Computed values

According to GGA-PBE, a thin (10-10)-oriented layer of As2 Mn1 Nb1 (thickness ~9 Å, Sn replacing the outermost As atoms) has a vacuum work function of 4.52 eV.
According to r²SCAN, a thin (100)-oriented layer of manganese monophosphide (thickness ~8 Å, As replacing the outermost P atoms) (remark: doubtful) has a vacuum work function of 4.70 eV.
At the GGA-PBEsol level, the (001) surface of alpha-ZrSi (space group Pnma) (7.9 Å film) shows a vacuum work function of 3.95 eV.
At the LDA level, a (001)-oriented surface of C54 titanium disilicide (space group Fddd) (10.6 Å thick film) shows a vacuum work function of 3.92 eV. When TiSi2 (Fddd) is measured, the work function is 4 eV.
According to LDA, a (001)-oriented surface of Cl1 V2 (space group C222) (11.5 Å thick film) has a vacuum work function of 4.88 eV.
According to LDA, a two-dimensional crystal of carbon (space group R-3m) (2 layers thick) (remark: doubtful) has a vacuum work function of 4.49 eV. Measurements on C (graphene monolayer, P63/mmc) find a work function of 4.4 eV (monolayer, UPS).
At the r²SCAN level, a (110)-oriented surface of L10 CuNi (5.2 Å thick film) shows a vacuum work function of 4.88 eV.
According to GGA-PBE, a (100)-oriented surface of Co2 Hf1 Si2 (space group I4/mmm) (3.7 Å thick film) has a vacuum work function of 4.69 eV.
At the LDA level, the (11-20) surface of Ca2N (space group R-3m) (5.3 Å film) shows a vacuum work function of 2.61 eV. Experiment gives Ca2N (R-3m) a work function of 2.6 eV (plane perpendicular to the anionic electron layer).
According to revPBE, a (110)-oriented surface of Al2 Cu1 Ni1 (space group P4/mmm) (10.4 Å thick film) has a vacuum work function of 4.57 eV.
At the r²SCAN level, a (100)-oriented surface of C6 Nb1 Ta2 Ti3 (space group C2/m) (4.7 Å thick film) shows a vacuum work function of 4.04 eV.
At the r²SCAN level, a (110)-oriented surface of cubic boron monoarsenide (5.1 Å thick film) (remark: doubtful) shows a vacuum work function of 5.71 eV.
According to LDA, a (110)-oriented surface of alpha-elemental iron (3.9 Å thick film) has a vacuum work function of 5.20 eV. Measurements on it find a work function of 5.12 eV ((110) face).
At the PBE+D3(BJ) level, a (10-10)-oriented surface of Al2 In1 (space group P-3m1) (8.0 Å thick film) shows a vacuum work function of 3.96 eV.
According to GGA-PBEsol, a (11-20)-oriented surface of Ba1 Tl2 (space group P63/mmc) (10.5 Å thick film) has a vacuum work function of 3.57 eV.
According to PW91, the (101) surface of BaCo2As2 (space group I4/mmm) (3.7 Å film) has a vacuum work function of 3.88 eV.
According to GGA-PBEsol, a (001)-oriented surface of Ni1 Pd1 Si2 (space group P21) (13.9 Å thick film) has a vacuum work function of 4.74 eV.
According to GGA-PBEsol, a (110)-oriented surface of Al1 Cu1 (space group P4/mmm) (10.0 Å thick film) has a vacuum work function of 4.56 eV.
At the GGA-PBE level, a (11-20)-oriented surface of Ba1 I1 P1 Zr1 (space group R3m) (6.1 Å thick film) shows a vacuum work function of 2.40 eV.
According to RPBE, a (11-20)-oriented surface of Ge2 Pb1 Si1 (space group R3m) (8.5 Å thick film) (remark: doubtful) has a vacuum work function of 4.44 eV.
According to GGA-PBEsol, the (100) surface of rammelsbergite (NiAs2) (space group Pnnm) (7.0 Å film) has a vacuum work function of 4.86 eV.
At the GGA-PBEsol level, a (010)-oriented surface of B2 Sc1 V1 (space group P21/m) (4.6 Å thick film) shows a vacuum work function of 3.70 eV.
At the RPBE level, a (001)-oriented surface of Cr1 Mo1 Si2 (space group P21) (4.7 Å thick film) (remark: doubtful) shows a vacuum work function of 3.82 eV.
According to GGA-PBEsol, a (110)-oriented surface of Mo1 Si6 W2 (space group I4/mmm) (9.1 Å thick film) has a vacuum work function of 4.39 eV.